At the PBEsol level, In3Al3P2As4 (#156) shows a theoretical energy band gap of 0.5 eV.
At the PET-OMat-S+D3(BJ) (machine-learned potential) level, BaSe (Pm-3m) shows a V/N of 31 Å3/atom. In the lab, BaSe (Fm-3m) shows a volume of 35.94 Å³/atom (diffraction).
At the r²SCAN level, LaSbS (#129) (remark: doubtful) shows a real refractive index (589 nm) of 1.865 and an extinction coefficient k at 589 nm of 1.817.
According to MS-PBEl, Zr3Co2Cu3 (#189) has a density of electronic states g(E) within roughly 0.2 eV on either side of the Fermi level of 0.884 states/eV per atom.
At the r²SCAN level, Zr2MoAu (P4/mmm) shows a density of electronic states g(E) within roughly 0.2 eV on either side of the Fermi level of 0.708 states/eV per atom, a Fermi velocity averaged over the Fermi surface of 4.316 10⁵ m/s, a shear modulus (VRH average) of 40.81 GPa, an E_VRH of 112.1 GPa, an elastic stiffness constant C11 of 234.8 GPa and an elastic stiffness constant C12 of 116.9 GPa.
At the SOGGA level, Au3In (#59) ((001)-plane biaxial strain: +0.75%) (remark: doubtful) shows a ΔE vs. the undeformed cell of 0.924 meV per atom.
According to HSE12s+SOC, Sc6Bi2SbTe3 (#12) ((001) biaxial strain, ε∥ = -4.5%, ε⊥ = 0) has a theoretical energy band gap of 0.0 eV.
At the MACE-MPA-0 (machine-learned potential) level, In3Al3P5Sb (#156) (remark: without LO-TO splitting) shows a highest Γ-point phonon frequency of 420 cm⁻¹.
At the WC level, Sr2TiPtO6 (I4/m) shows a formation energy from the elements of -2.6 eV per atom.
At the MVS level, MgIn3 (#221) shows a density of electronic states g(E) within roughly 0.2 eV on either side of the Fermi level of 0.353 states/eV per atom.
At the SevenNet-0 (machine-learned potential) level, B2Al2NP3 (#156) shows a formation energy from the elements of -0.5 eV per atom.
According to WC, Sb2GaP2As (Imm2) has a formation energy from the elements of 0.2 eV per atom.
At the rVV10 level, TaSnS2Se2 (#164) shows a formation energy from the elements of -0.6 eV per atom.
According to SevenNet-0 (machine-learned potential), Li2Al2SiS6 (#9) has a shear modulus (VRH average) of 15.53 GPa, an E_VRH of 39.01 GPa, a Poisson's ratio (Hill) of 0.256, an aggregate compressional wave velocity VP of 4.825 km s⁻¹, a polycrystalline shear wave velocity of 2.763 km s⁻¹ and an elastic Debye temperature θD of 329.2 K.
At the TM level, ordered SrSn0.75Si0.25 (#25) ([001] axis strained uniaxially by +1.5%) shows a density of electronic states g(E) within roughly 0.2 eV on either side of the Fermi level of 0.465 states/eV per atom.
At the vdW-DF-C09 level, Mn4C3O (#166) shows a theoretical energy band gap of 0.0 eV.
According to PBEsol, RhNi7 (#225) (remark: doubtful) has a total magnetic moment per atom of 0.6 μ_B/atom.
At the r²SCAN level, SrRu2S6 (#162) shows a formation energy from the elements of -0.7 eV per atom.
According to PET-OMat-S+D3(BJ) (machine-learned potential), ScGaWO6 (#163) has a shear modulus (VRH average) of 81.67 GPa, an E_VRH of 211.2 GPa, an elastic stiffness constant C11 of 311.5 GPa, an elastic stiffness constant C12 of 147.1 GPa, an elastic stiffness constant C13 of 110.8 GPa and an elastic stiffness constant C33 of 212.2 GPa.
According to PBEsol, Sc3SiN2 (#194) (at 6 GPa) has a density of electronic states g(E) within roughly 0.4 eV on either side of the Fermi level of 0.194 states/eV per atom.
At the PBEsol0 level, TlLiZnS2 (#119) shows a theoretical smallest valence-to-conduction band gap at the same k-point of 3.176 eV.
According to PET-MAD-S 1.6 (machine-learned potential), 2H-CuAlO2 has a V/N of 10 Å3/atom. Experimentally, it has a volume of 9.99 Å³/atom (diffraction).
According to LDA, MoPt3S8 (#12) (remark: doubtful: it includes the strain energy of another functional's geometry) has a formation energy from the elements of -0.6 eV per atom.
At the HSE06 level, RbZn4As3 (#123) (using the KZn4As3 cell parameters) shows a mean nearest-neighbour distance of 2.656 Å and a ⟨d⟩ from the Rb site to its 20 NNs of 3.913 Å.